{"compound": "CeCu2Si2", "space_group": "I4/mmm", "method": "DFT-LDA", "elastic constant C33 [GPa]": 222, "elastic constant C44 [GPa]": 97.1, "elastic constant C66 [GPa]": 76.4}
{"compound": "rock-salt YbSe", "space_group": "Fm-3m", "method": "r²SCAN0", "elastic constant C33 [GPa]": 129, "elastic constant C44 [GPa]": 30.6, "elastic constant C66 [GPa]": 30.6}
{"compound": "orthorhombic CaZrO3", "space_group": "Pnma", "method": "DFT (PBE)", "elastic constant C33 [GPa]": 251, "elastic constant C44 [GPa]": 79.3, "elastic constant C66 [GPa]": 88.2}
{"compound": "B1 CsF", "method": "r²SCAN0", "elastic constant C33 [GPa]": 52.8, "elastic constant C44 [GPa]": 7.4, "elastic constant C66 [GPa]": 7.4, "observed": "C44 = 7.03 GPa (NaCl structure, single crystal, 298 K, adiabatic, ultrasonic)"}
{"compound": "δ-NbN", "method": "LAK", "elastic constant C33 [GPa]": 652, "elastic constant C44 [GPa]": 71.9, "elastic constant C66 [GPa]": 71.9, "observed": "C44 = 117 GPa (295 K, neutron scattering)"}
{"compound": "rock-salt NaF", "space_group": "Fm-3m", "method": "vdW-DF3-opt2", "elastic constant C33 [GPa]": 110, "elastic constant C44 [GPa]": 27.9, "elastic constant C66 [GPa]": 27.9, "observed": "C44 = 28.1 GPa (cubic, single crystal, 298 K)"}
{"compound": "Zr2SnC MAX phase", "space_group": "P63/mmc", "method": "vdW-DF-cx", "elastic constant C33 [GPa]": 250, "elastic constant C44 [GPa]": 100, "elastic constant C66 [GPa]": 85.4}
{"compound": "jamesonite (Pb4FeSb6S14)", "method": "PBE+U", "remark": "it relaxed far from the starting structure", "elastic constant C33 [GPa]": 34.2, "elastic constant C44 [GPa]": 15.9, "elastic constant C66 [GPa]": 7.3}
{"compound": "α-WSi2", "method": "revPBE+D3", "elastic constant C33 [GPa]": 608, "elastic constant C44 [GPa]": 230, "elastic constant C66 [GPa]": 238, "observed": "C33 = 552.3 GPa, C44 = 211.6 GPa, C66 = 217.5 GPa"}
{"compound": "Na3Li(SO4)2·6H2O", "space_group": "R3c", "method": "DFT (r2SCAN)", "elastic constant C33 [GPa]": 58.1, "elastic constant C44 [GPa]": 14.4, "elastic constant C66 [GPa]": 16.9}
{"compound": "filled skutterudite PrFe4P12", "method": "vdW-DF-cx", "elastic constant C33 [GPa]": 346, "elastic constant C44 [GPa]": 117, "elastic constant C66 [GPa]": 117}
{"compound": "BaV2O6·H2O", "space_group": "P2_12_12_1", "method": "AM05", "elastic constant C33 [GPa]": 25.0, "elastic constant C44 [GPa]": 11.0, "elastic constant C66 [GPa]": 23.2}
{"compound": "FeSiO3", "space_group": "Pbca", "method": "DFT (r2SCAN)", "elastic constant C33 [GPa]": 129, "elastic constant C44 [GPa]": 54.0, "elastic constant C66 [GPa]": 57.0}
{"compound": "CdSb", "space_group": "Pbca", "method": "hybrid DFT (HSE06)", "elastic constant C33 [GPa]": 73.2, "elastic constant C44 [GPa]": 16.5, "elastic constant C66 [GPa]": 24.3}
{"compound": "CsSCN", "space_group": "Pnma", "method": "vdW-DF2", "elastic constant C33 [GPa]": 29.1, "elastic constant C44 [GPa]": 2.5, "elastic constant C66 [GPa]": 3.6}
{"compound": "LiCaAlF6", "space_group": "P-31c", "method": "DFT (PBE)", "elastic constant C33 [GPa]": 102, "elastic constant C44 [GPa]": 45.6, "elastic constant C66 [GPa]": 35.5}